First-principles data

[LDA] HfPtS₄ (No. 164), (0001) plane strained biaxially by -2% (remark: without LO-TO splitting): top zone-centre optical mode = 350 cm^-1
[HSE06+D3(BJ)] 4Hb-TaS2 (P63/mmc), -0.5% biaxial strain in the (0001) plane (remark: without LO-TO splitting): top zone-centre optical mode = 421 cm^-1 [experimental value: unstrained TaS2 (2H, P63/mmc): highest zone-centre phonon 400 cm⁻¹ (Raman spectroscopy)]
[HSE06] Hg2Cd4S3Se3 (P3m1) (remark: without LO-TO splitting): top zone-centre optical mode = 288 cm^-1
[r²SCAN] BaSiF6 (R-3m), +3% uniaxial strain along [0001], other dimensions held (remark: without LO-TO splitting): top zone-centre optical mode = 707 cm^-1
[PBEsol] titanium arsenide (TiAs) (No. 187) (remark: without LO-TO splitting): top zone-centre optical mode = 282 cm^-1
[PBEsol] La₃AlO (No. 221) (remark: without LO-TO splitting): top zone-centre optical mode = 370 cm^-1
[r2SCAN+D3(BJ)-ATM] BeZn₂S₃ (No. 44) (remark: without LO-TO splitting): top zone-centre optical mode = 544 cm^-1
[r²SCAN] HgPdAu₆ (No. 139) (remark: without LO-TO splitting): top zone-centre optical mode = 141 cm^-1
[PBEsol] Zr₂CoSi₂ (No. 12), -1% uniaxial strain parallel to [100] (remark: without LO-TO splitting): top zone-centre optical mode = 428 cm^-1
[r²SCAN] Mg₂Cu₃As (No. 166) (remark: without LO-TO splitting): top zone-centre optical mode = 287 cm^-1
[PBEsol] NbRuCu₂ (No. 123) (remark: without LO-TO splitting): top zone-centre optical mode = 245 cm^-1
[LDA] Hf3ZrN (Pm-3m) (remark: without LO-TO splitting): top zone-centre optical mode = 519 cm^-1
[r²SCAN] wurtzite ZnS (P63mc) (remark: without LO-TO splitting): top zone-centre optical mode = 339 cm^-1 [experimental value: ZnS (F-43m): highest zone-centre phonon 276.9 cm⁻¹ (inelastic neutron scattering at room temperature)]
[MACE-MPA-0 (machine-learned potential)] Y₂NiZn (No. 123) (remark: without LO-TO splitting): top zone-centre optical mode = 138 cm^-1
[SevenNet-0 (machine-learned potential)] CdZrO3 (Pnma) (remark: without LO-TO splitting): top zone-centre optical mode = 715 cm^-1
[PBEsol] Mn4Al3Si (P4/mmm), +1.5% biaxial strain in the (001) plane (remark: without LO-TO splitting): top zone-centre optical mode = 361 cm^-1
[HSE06] ScAlGa (Cmcm) (remark: without LO-TO splitting): top zone-centre optical mode = 334 cm^-1
[HSE06] Mn₂CoGe (No. 216), (001) plane strained biaxially by -2% (remark: doubtful: the run may have ended in a false, metastable or unconverged electronic or spin state; without LO-TO splitting): top zone-centre optical mode = 276 cm^-1
[PET-OMat-S (machine-learned potential)] YMnAl₂ (No. 63) (remark: without LO-TO splitting): top zone-centre optical mode = 346 cm^-1
[PBEsol] C49 zirconium disilicide, +1.5% uniaxial strain parallel to [100] (remark: without LO-TO splitting): top zone-centre optical mode = 441 cm^-1
[rVV10] YInSe₂ (No. 160) (remark: without LO-TO splitting): top zone-centre optical mode = 189 cm^-1
[PBEsol] CsYIn₂Br₆ (No. 146), using the CsLaIn₂Br₆ cell parameters (remark: without LO-TO splitting): top zone-centre optical mode = 175 cm^-1
[PET-OMAD-S (machine-learned potential)] Na₂ScGaS₄ (No. 82) (remark: without LO-TO splitting): top zone-centre optical mode = 361 cm^-1
[r²SCAN] PbGeSiN₄ (No. 74) (remark: without LO-TO splitting): top zone-centre optical mode = 794 cm^-1